formula, space group, case, method, remark, result, experiment
tetragonal ErAgTe2, #113, at 4 GPa, HSE06, -, maximum spin magnetic moment on a single atom 3.000 Bohr magnetons, -
monoclinic GeCl2Br2, #15, at 6 GPa, r2SCAN+D3(BJ), -, cell volume per atom 23.5 Å3/atom, -
triclinic C6H4ClNO2, #2, at 1.5 GPa, LDA, -, electron effective mass m* 1.37 m_0, -
monoclinic YScN2, #12, [010] axis strained uniaxially by -1.5%, PBEsol, -, cell volume per atom 12.7 Å3/atom, -
orthorhombic Ag4InGa, #63, biaxially strained by -1.5% in the (100) plane, HSE06, -, computed E_gap 0.00 eV, -
tetragonal Fe7Pb, #139, -, MACE-MPA-0 (machine-learned potential), -, cell volume per atom 13.3 Å3/atom, -
rhombohedral GaAl3P3As, #160, -, GFN1-xTB (tight binding), -, cell volume per atom 21.7 Å3/atom, -
Mn2B3, Cmcm, spins alternating (001) planes, r2SCAN, -, N(E) within ~0.2 eV of EF 0.356 states/eV per atom; maximum spin magnetic moment on a single atom 2.233 Bohr magnetons, -
tetragonal YScCu2O2Se2, #99, -, WC, -, harmonic mean of the directional hole effective masses 0.518 m_0, -
hexagonal Hf2S, #194, [1-100] axis strained uniaxially by -1.6%, r2SCAN, -, length of lattice vector a 3.346 Å; cell length c 11.78 Å; theoretical density 11.19 g cm⁻³; ⟨dNN⟩ 2.617 Å; d_min(S–first shell) 2.617 Å; distance from sulfur to the furthest atom in its first coordination sphere 2.628 Å, "unstrained Hf2S (P63/mmc): a = 3.377, c = 11.851 Å (powder, X-ray diffraction), density = 11 g/cm³ (x-ray)"
tetragonal Sc3CoPt2, #123, at 8 GPa, r2SCAN-L, doubtful, magnetization M 0.14 μB/atom, -
trigonal SnSeS, #164, -, rev-vdW-DF2, -, harmonic mean of the directional hole effective masses 0.618 m_0, -